According to PBEsol, Ca2 Cu1 Ga1 Te4 in I-42m has a theoretical band-gap energy of 0.69 eV. According to LDA, Ni3 Pt2 Y3 in P-62m has a N(E) within ~0.2 eV of EF of 0.461 states/eV per atom. According to r²SCAN, Ca3Ga2O6 in I4/mmm (+2% uniaxial strain along [100]) has a median of the energy distribution of optical transitions of 9.080 eV, an energy relative to the unstrained structure of 0.631 meV atom⁻¹ and a σ (uniaxial, tension positive) of 0.918 GPa. At the rVV10 level, C4 N5 S3 in P-1 shows a volume per atom of 13.5 Å³/atom. Measurements on it find a volume of 14.26 Å³/atom (293 K, diffraction). According to PBEsol, Al1 B2 N2 P1 in P3m1 (P = 4 GPa) has a volume per atom of 9.3 Å³/atom. At the HSE06 level, Hf4 Ir1 Zn3 in Pmmm shows an incompressibility of 136 GPa. At the MACE-MPA-0 (machine-learned potential) level, Co3 Ge1 Ni2 in P-3m1 (remark: without LO-TO splitting) shows a maximum zone-center phonon frequency (no LO-TO splitting) of 237 1/cm. At the PBEsol level, Hg2 Mg5 S4 Se3 in R3m ((11-20) biaxial strain, ε = +4.5%) shows a theoretical band-gap energy of 0.00 eV. At the PBEsol level, Ba4 Pt1 in Pm-3m shows a heat of formation of -0.35 eV atom⁻¹. According to PBEsol+DMFT, Ba2 Mn1 Se4 in Fmmm (-2% uniaxial deformation along [100]) (remark: not the ground state) has a highest long-lived on-site d-electron moment in the paramagnetic (PM) phase of 3.465 Bohr magnetons and a maximum short-time (τ = 0) d-shell moment of 3.651 Bohr magnetons. According to PBEsol, Co4 Ni3 Pt1 in C2/m has a distance from platinum to the closest atom in its first coordination shell of 2.498 Å and a longest Pt–neighbour distance in the first coordination sphere of 2.567 Å. At the mBEEF level, Ba1 Cr1 S2 in P4/nmm (remark: doubtful: it includes the strain energy of another functional's geometry) shows a heat of formation of -1.59 eV atom⁻¹. According to r²SCAN, C1 Mn6 N2 in P-31m (remark: doubtful) has a heat of formation of -0.28 eV atom⁻¹. According to r²SCAN, Bi2 S2 Te1 in Immm has a volume per atom of 32.7 Å³/atom. At the MS-PBEl level, Ag6 Hf1 Mg3 Ti2 in Cmmm (+2% uniaxial deformation along [100]) shows a N(E) within ~0.4 eV of EF of 0.590 states/eV per atom, a spin polarization near EF of 14.93 % and a highest spin magnetic moment among all atomic sites of 0.969 Bohr magnetons. At the PBEsol+DMFT level, Ge1 Ru3 in Fm-3m (fixed Fe3Ge cell) shows a theoretical band-gap energy of 0.00 eV. At the r²SCAN level, Sr2WO4 in I4/mmm (+2% biaxial strain in the (100) plane) shows a volume per atom of 14.5 Å³/atom. According to r2SCAN+D3(BJ), Hf3Br2Cl4 in P3m1 (-2.25% biaxial strain in the (0001) plane, other dimensions held) has an electron band mass of 0.52 mₑ. According to r²SCAN, Nb2VSi2 in P4/mbm has a volume per atom of 15.0 Å³/atom. According to r²SCAN, B1 Co2 in I4/mcm (spin-unpolarized) has a N(E) within ~0.4 eV of EF of 1.537 states/eV per atom and a relative energy (reference: run with ferromagnetic initial moments) of 245.9 meV per Co atom. According to r²SCAN, Mn1 O3 Sr2 in C2/c ((001) biaxial strain, ε = -2%) (remark: not the ground state) has a highest spin magnetic moment among all atomic sites of 4.257 Bohr magnetons, an energy relative to the unstrained structure of 6.235 meV atom⁻¹ and an avg. in-plane stress (+ = tension) of -3.072 GPa. According to mBEEF, Ge3 Mg4 Se5 Te2 in R3m ((0001) biaxial strain, ε = -1%) has an electron band mass of 0.26 mₑ. According to r²SCAN, InGa3Al2N6 in C222 (-3% biaxial strain in the (001) plane) has a longest N–neighbour distance in the first coordination sphere of 2.099 Å and a strain along the (001) plane normal of 3.179 %. At the r2SCAN+rVV10 level, Cd1 I3 in C2 ((100) biaxial strain, ε = +1.6%) shows a photon energy at which the absorption coefficient reaches 10 μm⁻¹ of 2.522 eV, an optical reflectance for 589 nm light of 20.13 %, a RI at 589 nm of 2.628, a k (589 nm) of 0.002, a RI at 193 nm of 2.052 and a k (193 nm) of 0.886.